Calculated properties

Calculations on Cd6GaBi (space group R-3m, No. 166) with PET-OMat-S (machine-learned potential) yield an E_form of 0.08 eV atom⁻¹.
Calculations on Y2Bi2AsCl (space group P3m1, No. 156) with optB88-vdW (remark: doubtful: it includes the strain energy of another functional's geometry) yield an E_form of -0.83 eV atom⁻¹.
Calculations on Hf2ZrNbO8 (space group Pmm2, No. 25) with MACE-MPA-0 (machine-learned potential) yield an E_form of -3.34 eV atom⁻¹.
With PET-MAD-S 1.6 (machine-learned potential), we obtain for Mo2P3F3 (space group Cmmm, No. 65) an E_form of -0.88 eV atom⁻¹.
With MS2, we obtain for a two-dimensional (2D) nanosheet of HfWS2Se2 (remark: doubtful: it includes the strain energy of another functional's geometry) an E_form of -0.90 eV atom⁻¹.
Calculations on W7Ta (space group C2/m, No. 12) with r²SCAN+rVV10 (remark: doubtful: it includes the strain energy of another functional's geometry) yield an E_form of -0.06 eV atom⁻¹.
Calculations on ordered Ta0.5Nb0.5WSi4 (space group Cmmm, No. 65) (Cmmm-ordered, unlike-pair fraction 50%) with PET-OMAD-S (machine-learned potential) yield an E_form of -0.48 eV atom⁻¹.
With PBEsol, we obtain for RuCo2Cu (space group Cm, No. 8) (remark: doubtful: it includes the strain energy of another functional's geometry) an E_form of 0.23 eV atom⁻¹.
With PBE, we obtain for KBiNb2O6 (space group P4/mmm) an E_form of -2.09 eV atom⁻¹.
Calculations on Sr4Pb3 (space group I-43d) with PBEsol (remark: doubtful: it includes the strain energy of another functional's geometry) yield an E_form of -0.43 eV atom⁻¹.
Calculations on NaBeAs (space group P6_3/mmc, No. 194) (starting from the P63/mmc structure) with AM05 yield an E_form of -0.33 eV atom⁻¹.
Calculations on PbH2GeO4 (space group I-42d, No. 122) with SevenNet-l3i5 (machine-learned potential) yield an E_form of -1.30 eV atom⁻¹.
With TPSS, we obtain for ordered LiTa0.5Nb0.5O3 (space group R3, No. 146) (remark: doubtful: it includes the strain energy of another functional's geometry) an E_form of -2.66 eV atom⁻¹.
With PBE, we obtain for NbSnS2Se2 (space group P3m1, No. 156) (remark: doubtful: it includes the strain energy of another functional's geometry) an E_form of -0.57 eV atom⁻¹.
Calculations on WMo2VS8 (space group P3m1, No. 156) with PBE+D3(BJ) yield an E_form of -1.00 eV atom⁻¹.
With SevenNet-0 (machine-learned potential), we obtain for Ca2PbSnO6 (space group P4/mmm, No. 123) an E_form of -1.79 eV atom⁻¹.
With SCAN, we obtain for RbLaAu4O8 (space group I-4) (remark: doubtful: it includes the strain energy of another functional's geometry) an E_form of -1.24 eV atom⁻¹.
With MS2, we obtain for GaSc3AlN5 (space group Cm) an E_form of -1.46 eV atom⁻¹.
With PBE, we obtain for InHg3O2 (space group Pmma) an E_form of -0.19 eV atom⁻¹.
With PBEsol, we obtain for Nb2CN (space group P-3m1, No. 164) (P-3m1-ordered, unlike-pair fraction 8%) an E_form of -0.95 eV atom⁻¹.
Calculations on Sb2Ge2Se2S3 (space group P3m1) with LDA (remark: doubtful: it includes the strain energy of another functional's geometry) yield an E_form of -0.28 eV atom⁻¹.
With PET-MAD-S 1.6 (machine-learned potential), we obtain for TiTa2Nb2Ru5 (space group P4/mmm, No. 123) an E_form of -0.42 eV atom⁻¹.
Calculations on Au4Co5Sn3 (space group P3m1) with SevenNet-l3i5 (machine-learned potential) yield an E_form of 0.19 eV atom⁻¹.
Calculations on GeS2 (space group P42/mnm) with PBEsol yield an E_form of -0.06 eV atom⁻¹. In the lab, GeS2 (phase not stated) shows a formation enthalpy of -125.4 kJ/mol (298 K).
With LDA, we obtain for L12 ScPt3 (remark: doubtful: it includes the strain energy of another functional's geometry) an E_form of -1.04 eV atom⁻¹. Experiment gives ScPt3 (Pm-3m) a formation enthalpy of -380 kJ/mol.
With PET-OMat-S (machine-learned potential), we obtain for Mg2Ag3In3 (space group P-6m2) an E_form of -0.10 eV atom⁻¹.
With PET-MAD-S 1.6 (machine-learned potential), we obtain for K2Pb2PSb (space group P3m1) an E_form of -0.43 eV atom⁻¹.
Calculations on MgCr4S8 (space group R3m) with PBE yield an E_form of -0.72 eV atom⁻¹.
Calculations on PtCoAl4 (space group I422, No. 97) with LDA (remark: doubtful: it includes the strain energy of another functional's geometry) yield an E_form of -0.54 eV atom⁻¹.
With PBEsol+D3(BJ), we obtain for ordered In0.5GaAl0.5S3 (space group R3, No. 146) (remark: doubtful: it includes the strain energy of another functional's geometry) an E_form of -0.84 eV atom⁻¹.
With SevenNet-0+D3(BJ) (machine-learned potential), we obtain for CuAg2TeS3Cl (space group Cm) an E_form of -0.24 eV atom⁻¹.
With PBEsol, we obtain for ordered Zn0.25Cd0.75Te (space group P-43m, No. 215) an E_form of -0.38 eV atom⁻¹.